Computed values

Q: What does hybrid DFT (HSE06) give for a (110)-oriented zinc-blende AlAs surface (t_film = 6.0 Å)?
A: The ionization energy is 5.8 eV.
When AlAs (F-43m) is measured, the ionisation energy is 6 eV.

Task: estimate the SevenNet-0 (machine-learned potential) result for the (001) surface of θ-Al2O3 [C2/m] (10.9 Å film).
Answer: γ_surf 1.3 J/m²
Experiment gives Al2O3 (phase not stated) a mean surface energy of 0.905 J/m² (polycrystal).

Q: What does HSE06@PBE give for a (11-20)-oriented trigonal BeMgO₂ surface [P3m1] (t_film = 9.1 Å)?
A: The computed energy band gap is 5.1 eV.

Task: estimate the DFT (PBE) result for a (001)-oriented tetragonal Li₂AgSn₂ surface [I4₁/amd] (t_film = 19.8 Å).
Answer: work function φ 3.8 eV

Task: estimate the DFT (LDA) result for trigonal ordered In₀.₅Ga₁.₅BP₃ [P3m1].
Answer: computed E_LUMO − E_HOMO 0.148 eV

Task: estimate the DFT (PBEsol) result for a (100)-oriented tetragonal CeCu₂Ge₂ surface [I4/mmm] (t_film = 4.1 Å).
Answer: γ_surf 1.5 J/m²

Q: What does HSE06@PBE give for monoclinic PtPdSe₂S₂ [P2₁/c]?
A: The computed energy band gap is 1.1 eV.

Q: What does HSE06@PBE give for a (0001)-oriented β-Si₃N₄ surface (t_film = 7.3 Å)?
A: The computed energy band gap is 3.3 eV.
When bulk Si3N4 (amorphous) is measured, the band gap is 5.0 eV (stoichiometric).

Q: What does DFT (PBEsol) give for a (010)-oriented orthorhombic ordered W₀.₂₅Mo₀.₇₅ surface [Cmmm] (t_film = 6.7 Å) (remark: doubtful)?
A: The density of electronic states g(E) within roughly 0.2 eV on either side of the Fermi level is 0.869 states/eV per atom.

Q: What does vdW-DF2 give for a (001)-oriented tetragonal SeS surface [P4/mmm] (t_film = 16.5 Å)?
A: The work function φ is 5.6 eV.

Q: What does WC give for a (001) slab of karrooite (MgTi₂O₅) (t_film = 15.2 Å) (remark: doubtful: it includes the strain energy of another functional's geometry)?
A: The γ_surf is 1.4 J/m².

Task: estimate the PBE+D3(BJ) result for InGaAsSb [P3m1] (under +0.5% of biaxial strain in the (0001) plane (on the ordered crystal's own axes)).
Answer: density of electronic states g(E) within roughly 0.4 eV on either side of the Fermi level 0.137 states/eV per atom

Task: estimate the r2SCAN+D3(BJ) result for a 2D sheet of monoclinic Sb₃GaSe₄Te₂ [Cm] (2-layer).
Answer: average nearest-neighbor distance 2.733 Å, vertical distance between the top and bottom atoms 16.47 Å and average layer spacing d_avg 9.715 Å

Task: estimate the MEAM (force field) result for orthorhombic Ti₂Pd₃ [Cmcm].
Answer: cell volume per atom 15 Å^3/atom
Experimentally, Ti2Pd3 (Cmcm) has a volume of 15.33 Å³/atom (diffraction).

Q: What does r2SCAN+rVV10 give for a sheet of 1T-CrTe2 [P-3m1] (3 layers)?
A: The energy of cleavage is 0.5 J/m².

Q: What does EAM (force field) give for a (001)-oriented face-centered cubic Pd surface (t_film = 13.8 Å)?
A: The γ_surf is 1.4 J/m².
As measured, Pd (fcc, Fm-3m) has a mean surface energy of 2.1 J/m².

Q: What does DFT (PBEsol) give for Mo replacing Zr (MoZr) in tetragonal Hf₂ZrCN₂ [I4/mmm] (on 1 of 5 sublattice sites)?
A: The cell length a is 3.199 Å, the lattice parameter c is 13.69 Å, the average distance from the dopant site to its 6 nearest neighbors is 2.260 Å and the relative change in volume per atom is -1.429 %.

Q: What does DFT (PBEsol) give for the (100) surface of AuBiTe4 [P2/m] (5.9 Å film)?
A: The γ_surf is 0.4 J/m².

Q: What does DFT (r2SCAN) give for a (11-20)-oriented trigonal In₃As₂Sb surface [P3m1] (t_film = 8.8 Å)?
A: The ionization energy is 5.0 eV.

Q: What does PET-OMat-S (machine-learned potential) give for Ta replacing Hf (TaHf) in trigonal HfNb₂CN₂ [P-3m1] (on 1 of 4 sublattice sites)?
A: The substitution energy E_sub is 1.9 eV.

Q: What does PBE+rVV10L give for Zn replacing In (ZnIn) in Ti₂InN MAX phase (with 12.5% zinc)?
A: The density of electronic states g(E) within roughly 0.4 eV on either side of the Fermi level is 0.495 states/eV per atom.

Q: What does RPBE give for the (11-20) surface of CoCu [P-6m2] (8.6 Å film)?
A: The work function φ is 4.3 eV.

Task: estimate the DFT (PBE) result for a (110)-oriented Heusler FeCo₂Ge surface (t_film = 6.0 Å).
Answer: density of electronic states g(E) within roughly 0.2 eV on either side of the Fermi level 0.716 states/eV per atom, spin polarization ratio near the Fermi energy -18.90 % and largest atomic spin magnetic moment 2.981 Bohr magnetons

Task: estimate the PBE+D3(BJ) result for a 2D sheet of monoclinic ordered Mg₀.₅Cd₀.₅Cl₂ [C2/m] (2-layer).
Answer: electron affinity χ 3.8 eV

Q: What does DFT (PBEsol) give for Co3SeSi2S [R3m]?
A: The density of electronic states g(E) within roughly 0.4 eV on either side of the Fermi level is 0.536 states/eV per atom, the spin polarization ratio near the Fermi energy is 5.65 % and the largest atomic spin magnetic moment is 0.115 Bohr magnetons.

Task: estimate the HSE06@PBE result for the (001) surface of rock-salt BaO [Fm-3m] (8.2 Å film).
Answer: ionization energy 4.2 eV
As measured, BaO (Fm-3m) has an ionisation energy of 5 eV (photoemission threshold).

Task: estimate the DFT (r2SCAN) result for a 2D sheet of hexagonal WS₂ [P6₃/mmc] (2-layer).
Answer: electron affinity χ 4.0 eV
As measured, WS2 (R3m) has an electron affinity of 3.62 eV (film, 1 layer, inverse photoemission with UPS).

Q: What does DFT (PBE) give for rhombohedral MgSnCTe [R3m]?
A: The cell volume per atom is 23 Å^3/atom.

Task: estimate the DFT (r2SCAN) result for cubic MnSe [Fm-3m].
Answer: net magnetization 2.3 μB per atom

Task: estimate the r2SCAN+D3(BJ) result for Sb replacing N (SbN) in h-ScN (on 1 of 16 sublattice sites).
Answer: substitution energy E_sub 8.0 eV

Task: estimate the PET-MAD-S 1.6 (machine-learned potential) result for Ge [P63/mmc].
Answer: cell volume per atom 19 Å^3/atom
Measurements on Ge (Fd-3m) find a volume of 22.64 Å³/atom (298 K, diffraction).

Task: estimate the RPBE result for monoclinic Mg₂HgZn₃O₆ [C2] (remark: doubtful: it includes the strain energy of another functional's geometry).
Answer: ΔH_mix relative to MgZnO₂ (P-4m2) and HgZnO₂ (P-4m2) 7.368 meV atom⁻¹